r2SCAN run on Re₁₄RuOs (P3m1) finished: V/N = 15 Å³/atom
r2SCAN+rVV10 run on CsHg₃Cd₃GeAs₃Se₁₂ (R3) finished: V/N = 29 Å³/atom
r2SCAN run on NiSi₅P₄ (I4̄) finished: V/N = 18 Å³/atom
optB86b-vdW run on NbO2 (P21/c) finished: V/N = 12 Å³/atom; vs experiment: NbO2 (I41/a): volume = 11.59 Å³/atom (diffraction)
r2SCAN run on WB6O12 (R-3) finished: V/N = 11 Å³/atom
vdW-DF-cx run on 2H epsilon-GaSe finished: V/N = 24 Å³/atom; vs experiment: volume = 24.14 Å³/atom (diffraction)
r2SCAN run on Pt2Au2Be (P63/mmc) finished: V/N = 15 Å³/atom
r2SCAN run on AgGe₂P₃ (Cmc2₁) finished: V/N = 21 Å³/atom
r2SCAN run on CaMgMn₂O₄ (Pmmn) finished: V/N = 13 Å³/atom
r2SCAN run on LiBe₂BO₄ (I4̄2m) finished: V/N = 7 Å³/atom
r2SCAN+U run on Cu3O2 (Cmmm) finished: V/N = 16 Å³/atom
r2SCAN+rVV10 run on ZrNb₂WO₄(AsO₄)₄ (I4) finished: V/N = 12 Å³/atom
HSE06 run on Be₂Ga₂SnO₇ (Cmc2₁) finished: V/N = 11 Å³/atom
HSE06 run on pyrochlore Cd₂Nb₂O₇ finished: V/N = 13 Å³/atom; vs experiment: volume = 12.67 Å³/atom (diffraction)
r2SCAN run on NiTiTe₃ (R3̄) finished: V/N = 24 Å³/atom
r2SCAN+rVV10 run on BiSb₂Te₃ (P3̄m1) finished: V/N = 33 Å³/atom
r2SCAN run on Al₂Si₅C₅N₂ (R3m) finished: V/N = 10 Å³/atom
r2SCAN run on CdSc₂O₄ (Cmcm) finished: V/N = 12 Å³/atom
r2SCAN run on TbFe₆Sn₄ (R3̄m) finished: V/N = 17 Å³/atom
r2SCAN+rVV10 run on WAs₂Te₂ (P3m1) finished: V/N = 26 Å³/atom
r2SCAN run on IrPTe (P2₁3) finished: V/N = 19 Å³/atom
r2SCAN+rVV10 run on ordered Mg₀.₅Hg₀.₁₂₅Cd₀.₂₅Zn₀.₁₂₅Sb₂ (P1) finished: V/N = 31 Å³/atom
r2SCAN+rVV10 run on ordered Cd₀.₂₅Zn₀.₇₅Se (P2₁) finished: V/N = 24 Å³/atom
r2SCAN run on LuPd₂Ag₂ (Cmmm) finished: V/N = 17 Å³/atom
r2SCAN+rVV10 run on NaHCl₂ (R3̄m) finished: V/N = 22 Å³/atom
vdW-DF-cx run on CaYTe2 (P-3m1) finished: V/N = 30 Å³/atom
r2SCAN+rVV10 run on Li₂PdSn (F4̄3m) finished: V/N = 16 Å³/atom
r2SCAN run on CuZnSe₂ (P3m1) finished: V/N = 21 Å³/atom
r2SCAN+rVV10 run on BiPtSbO₆ (P312) finished: V/N = 13 Å³/atom
HSE06 run on Na₂Sr₂(SO₄)₃ (I2₁3) finished: V/N = 14 Å³/atom
r2SCAN+U run on scheelite-type SrMoO4 (I41/a) finished: V/N = 15 Å³/atom; vs experiment: volume = 14.71 Å³/atom (diffraction)
r2SCAN+rVV10 run on Na₂S₃ (C2/c) finished: V/N = 22 Å³/atom